Calculated properties

| formula | symmetry | case | functional | remark | result | lab value |
|---|---|---|---|---|---|---|
| SrCuInSe3 | P21/m | - | HSE06 hybrid DFT | - | calculated minimum vertical band gap 1.109 eV | - |
| SrSnS2 | #8 | - | GW (G₀W₀@PBE) | - | calculated minimum vertical band gap 0.794 eV | - |
| Sr2AlGeAs | #11 | (100) surface plane, 14.6 Å thick film | LAK | - | calculated minimum vertical band gap 0.761 eV | - |
| PdSnSe4 | C2/m | - | SCAN+rVV10 | - | calculated minimum vertical band gap 0.682 eV | - |
| Cs2HgF4 | I4/mmm | (001) surface, 7.1 Å film | WC | - | calculated minimum vertical band gap 3.789 eV | - |
| KAg3Te2 | #12 | (100) surface plane, 15.7 Å thick film | DFT (PBEsol) | doubtful: the gap is so narrow that the bands may be crossed or inverted | calculated minimum vertical band gap 0.280 eV | - |
| Ge5Si | #4 | - | BLYP | - | calculated minimum vertical band gap 0.615 eV | - |
| MgZn2Te3 | #20 | (110) surface plane, 11.8 Å thick film | r2SCAN meta-GGA | - | calculated minimum vertical band gap 2.446 eV | - |
| FrCdP | #129 | - | HSEsol+SOC | - | calculated minimum vertical band gap 0.638 eV; directionally averaged hole effective mass (harmonic mean) 0.193 mₑ | - |
| Sn4PtS3Se7 | Cm | sheet, 1 layer | HSE06 hybrid DFT | - | calculated minimum vertical band gap 1.675 eV; directionally averaged hole effective mass (harmonic mean) 0.496 mₑ | - |
| Cs3AuGe4 | #59 | - | vdW-DF3-opt1 | - | calculated minimum vertical band gap 1.029 eV | - |
| Tl2S2Te | Cmc21 | (110) surface, 11.9 Å film | HSE06 hybrid DFT | - | calculated minimum vertical band gap 1.787 eV | - |
| HfPt2S6 | #148 | two-dimensional (2D) nanosheet, 2-layer slab | GW (G₀W₀@PBEsol) | - | calculated minimum vertical band gap 2.477 eV | - |
| Cu2SiSSe2 | #36 | (100) surface plane, 17.0 Å thick film | HSE06 hybrid DFT | - | calculated minimum vertical band gap 2.374 eV | - |
| LaOH | #216 | (110) surface plane, 6.0 Å thick film | HSE06 hybrid DFT | - | calculated minimum vertical band gap 4.047 eV | - |
| Sb2AsS2 | #12 | two-dimensional (2D) nanosheet, 2-layer slab | SCAN+rVV10 | - | calculated minimum vertical band gap 1.071 eV | - |
| InGa5Se2S4 | #8 | two-dimensional (2D) nanosheet, 1 ML | TASK | - | calculated minimum vertical band gap 3.327 eV | - |
| Ga2BAs2Sb | Imm2 | (100) surface, 7.8 Å film | HSE06 hybrid DFT | - | calculated minimum vertical band gap 1.202 eV | - |
| Pb2SeTe | P2/m | (110) surface, 11.5 Å film | WC | - | calculated minimum vertical band gap 0.630 eV | bulk PbSe0.5Te0.5 (alloy, Fm-3m): band gap = 0.3 eV (300 K, optical gap) |
| RbAuSeS2 | C2/c | (100) surface, 12.1 Å film | HSE06 hybrid DFT | doubtful: the cells may differ in a second way, such as a distortion that only some of them made, so their differences needn't come from the stated change | calculated minimum vertical band gap 2.628 eV | - |
| MgCu2SnSe4 | Pmn21 | (110) surface, 10.6 Å film | optB88-vdW | - | calculated minimum vertical band gap 0.693 eV | - |
| perovskite YGaO3 | - | (100) surface plane, 11.1 Å thick film | HSE06 hybrid DFT | - | calculated minimum vertical band gap 4.363 eV | - |
| VCoNi2Si5 | #44 | (010) surface plane, 3.8 Å thick film | TM | doubtful: the gap is so narrow that the bands may be crossed or inverted | calculated minimum vertical band gap 0.133 eV | - |
| β-SrCN2 | R-3m | (10-10) surface, 6.8 Å film | DFT-LDA | - | calculated minimum vertical band gap 1.860 eV | - |
| LiVSe2 | R3m | (11-20) surface, 13.4 Å film | HSE06 hybrid DFT | - | calculated minimum vertical band gap 1.022 eV | - |
| ordered Hf0.5Ti0.5SSe | #6 | two-dimensional (2D) nanosheet, 1 ML | HSE06+D3 | - | calculated minimum vertical band gap 0.823 eV | - |
| LaCO | #12 | (010) surface plane, 5.9 Å thick film | HSE06@PBE | - | calculated minimum vertical band gap 4.441 eV | - |
| NbGaF6 | - | slab model of the (001) surface, ~13 Å thick, indexed on the ordered crystal's axes | MS1 | - | calculated minimum vertical band gap 3.025 eV | - |
| La2ZnPtO6 | #148 | (11-20) surface plane, 5.7 Å thick film | HSE06 hybrid DFT | - | calculated minimum vertical band gap 2.040 eV | - |
| ordered Mg0.5Cd0.5S0.5Se0.5 | #6 | (010) surface plane, 6.2 Å thick film | DFT (PBEsol) | - | calculated minimum vertical band gap 2.220 eV | - |
| MgY2Te4 | #12 | (010) surface plane, 10.6 Å thick film | DFT-LDA | - | calculated minimum vertical band gap 1.290 eV | - |
| GaAl4N2P3 | #119 | (100) surface plane, 5.4 Å thick film | HISS | doubtful: the gap is so narrow that the bands may be crossed or inverted | calculated minimum vertical band gap 0.582 eV | - |